When CaLaCu2Pb2 intermetallic (P-3m1) is calculated with PBEsol, the mean atomic volume is 23.6 Å^3/atom. We ran MACE-MPA-0 (machine-learned potential) on MnFeSn intermetallic (Pnma) (-2.4% biaxial strain in the (001) plane) and found that its mean atomic volume is 15.1 Å^3/atom. We ran GAM on Pt3AgCd2 (P4/mmm) and found that its mean atomic volume is 17.8 Å^3/atom. When Ba3Al2In4 intermetallic (C2/m) is calculated with PBEsol, the mean atomic volume is 31.0 Å^3/atom. When CaOF (C2/m) (+3.6% biaxial strain in the (001) plane) is calculated with SevenNet-0 (machine-learned potential), the mean atomic volume is 14.0 Å^3/atom. When AlPt (P4/mmm) is calculated with LDA, the mean atomic volume is 14.1 Å^3/atom. We ran PBEsol on CoNi5 intermetallic (P4/mmm) (+0.5% biaxial strain in the (001) plane) and found that its mean atomic volume is 10.4 Å^3/atom. We ran MACE-MPA-0 (machine-learned potential) on AuSr2AsO6 (C2/m) (+0.75% biaxial strain in the (010) plane) and found that its mean atomic volume is 14.0 Å^3/atom. We ran MACE-MPA-0 (machine-learned potential) on Tl2CsOCl (P4/mbm) and found that its mean atomic volume is 31.8 Å^3/atom. We ran MACE-MPA-0 (machine-learned potential) on Al2In3P3Sb2 (Imm2) (+0.5% uniaxial strain along [100]) and found that its mean atomic volume is 27.5 Å^3/atom. We ran PET-MAD-S 1.6+D3(BJ) (machine-learned potential) on CN6O (Pnma) (at 3 GPa) and found that its mean atomic volume is 11.2 Å^3/atom. In experiments on CN6O (Pnma) at ambient pressure, the volume is 13.58 Å³/atom (150 K, diffraction). When Ta2Al3 (Cmcm) (at 5 GPa) is calculated with PET-OMat-S (machine-learned potential), the mean atomic volume is 16.0 Å^3/atom. When B5AlN4P2 (R3) (-1% biaxial strain in the (0001) plane) is calculated with PBEsol, the mean atomic volume is 8.7 Å^3/atom. We ran r2SCAN on Mg4Ni3In intermetallic (P4/mmm) and found that its mean atomic volume is 15.6 Å^3/atom. We ran PBEsol on Sc3IrRhSn intermetallic (I4/mmm) and found that its mean atomic volume is 18.3 Å^3/atom. We ran r2SCAN on fluorite-type iron disilicide (+1% biaxial strain in the (111) plane) and found that its mean atomic volume is 12.8 Å^3/atom. Experiment gives unstrained FeSi2 (P4/mmm) a volume of 12.47 Å³/atom (diffraction). When IrPt2CoAl4 intermetallic (Cmmm) is calculated with r2SCAN, the mean atomic volume is 13.4 Å^3/atom. When LiAl2B6 (lithium aluminum boride) (P6/mmm) is calculated with HSE06, the mean atomic volume is 8.3 Å^3/atom. When Ca3FeRuS8 (calcium iron ruthenium sulfide) (R3m) is calculated with PBEsol, the mean atomic volume is 20.7 Å^3/atom. We ran r²SCAN+D3(BJ) on Zr3Se2 (zirconium selenide) (I4/mmm) (at 1.5 GPa) and found that its mean atomic volume is 21.0 Å^3/atom. We ran PBEsol on CrAs2 (Pnnm) (remark: not the ground state; doubtful) and found that its mean atomic volume is 16.7 Å^3/atom. When SnIn5Sb2AsTe (P1) is calculated with PBEsol, the mean atomic volume is 33.7 Å^3/atom. When ScNaV2O7 (C2) is calculated with r2SCAN, the mean atomic volume is 13.6 Å^3/atom. We ran MACE-MPA-0 (machine-learned potential) on Cu10AlSn intermetallic (P-62m) and found that its mean atomic volume is 12.9 Å^3/atom. When TiSr2Ba2GeS8 (Pm) is calculated with PET-OMAD-S+D3(BJ) (machine-learned potential), the mean atomic volume is 24.6 Å^3/atom. We ran HSE12 on WFe2Zn intermetallic (P4/mmm) (remark: doubtful) and found that its mean atomic volume is 14.2 Å^3/atom. When C18H22N2O4 (P-1) is calculated with r²SCAN+D3(BJ) (remark: doubtful: the cell isn't fully relaxed), the mean atomic volume is 8.5 Å^3/atom. In experiments on it, the volume is 9.14 Å³/atom (293 K, diffraction). When TaMnPd6 intermetallic (P4/mmm) is calculated with PBEsol, the mean atomic volume is 14.7 Å^3/atom. When Rb2SrSn2S4 (rubidium strontium tin sulfide) (C2/m) (+2% biaxial strain in the (001) plane) is calculated with r2SCAN, the mean atomic volume is 31.4 Å^3/atom. When In4BiS3 (indium bismuth sulfide) (I4/mmm) (at 3 GPa) is calculated with HSE06, the mean atomic volume is 23.5 Å^3/atom. When Zr4RuRh (P4/mmm) is calculated with WC, the mean atomic volume is 18.7 Å^3/atom. When SnSi4C3Ge2 (Imm2) is calculated with GFN1-xTB (tight binding), the mean atomic volume is 16.3 Å^3/atom.